* SnGeSTe (Cm): PET-MAD-S 1.6 (machine-learned potential) volume 27.7 Å³/atom
* WP (No. 187): PET-OMAD-S (machine-learned potential) volume 14.2 Å³/atom; vs experiment: WP (Pnma): volume = 14.39 Å³/atom (diffraction)
* wurtzite Si0.5Ge0.5 (No. 186): DFT-PBEsol volume 21.2 Å³/atom
* Ta2W (No. 69): EAM (force field) volume 17.2 Å³/atom